Calculated properties

Ga4Al3InAs6Sb2 (Cm), +1.2% uniaxial strain along [100]; r²SCAN; volume 25.2 Å³/atom
MoMnIr2 (P4/mmm); r²SCAN (remark: doubtful); volume 14.2 Å³/atom
La4HF3Cl8 (Imm2), at 0.5 GPa; rVV10; volume 23.3 Å³/atom
cubic ScCoCuSn (F-43m); PET-OMat-S (machine-learned potential); volume 15.7 Å³/atom
tetragonal NbNi4 (I4/m); SevenNet-0 (machine-learned potential); volume 12.0 Å³/atom
rhombohedral Pd4In3 (R-3), uniaxial strain ε = +1.5% along [1-100]; r²SCAN; volume 17.2 Å³/atom
W2Mo2P5As3 (Cm); PBEsol; volume 15.3 Å³/atom
tetragonal Y2Rh5P2 (P4/mmm); r2SCAN+rVV10; volume 15.9 Å³/atom
rhombohedral Au2PSe (R-3m); r²SCAN; volume 18.7 Å³/atom
CoSnF6 (R-3); PBEsol; volume 13.4 Å³/atom; vs experiment: volume = 13.65 Å³/atom (diffraction)
InGa5B2P8 (R3m); PET-OMAD-S (machine-learned potential); volume 18.4 Å³/atom
B1 cadmium(II) sulfide; SevenNet-0 (machine-learned potential); volume 20.9 Å³/atom; vs experiment: CdS (F-43m): volume = 24.81 Å³/atom (diffraction)
tetragonal Ag6PNbS8 (P-4m2); r²SCAN; volume 29.9 Å³/atom
trigonal InBN2 (P3m1); PBEsol; volume 10.4 Å³/atom
Lu2CCl2 (R-3m), at 1 GPa; PET-MAD-S 1.6+D3(BJ) (machine-learned potential); volume 19.5 Å³/atom
trigonal NbMo3CN3 (P3m1), +0.8% biaxial strain parallel to (0001); PBEsol; volume 10.3 Å³/atom
tetragonal MnAg2Ga (P4/mmm); PET-OMat-S (machine-learned potential); volume 16.5 Å³/atom
TiCo2Al2 (R3m), -1% uniaxial strain along [0001]; EAM (force field) (remark: doubtful: it relaxed to a cell whose proportions differ from the given one's by over 8%); volume 14.5 Å³/atom
monoclinic C12F8N4S2 (C2/m), at 3 gigapascals; r2SCAN+D3(BJ); volume 11.1 Å³/atom
Au8Ag (I4/mmm), -0.5% uniaxial strain along [110]; PBEsol; volume 17.1 Å³/atom
hexagonal CsHgNO3Cl2 (P6_3/mmc); r²SCAN; volume 21.8 Å³/atom
NiAs-type AlAs (P63/mmc), -2% biaxial strain in the (0001) plane; HSE06; volume 17.5 Å³/atom; vs experiment: unstrained AlAs (F-43m): volume = 22.67 Å³/atom (diffraction)
orthorhombic AgNCO (Cmcm), at 8 gigapascals; r2SCAN+D3(BJ); volume 12.0 Å³/atom
trigonal SnPt2SSe5 (P3m1); LDA (remark: doubtful: it relaxed to a cell whose proportions differ from the given one's by over 8%); volume 20.5 Å³/atom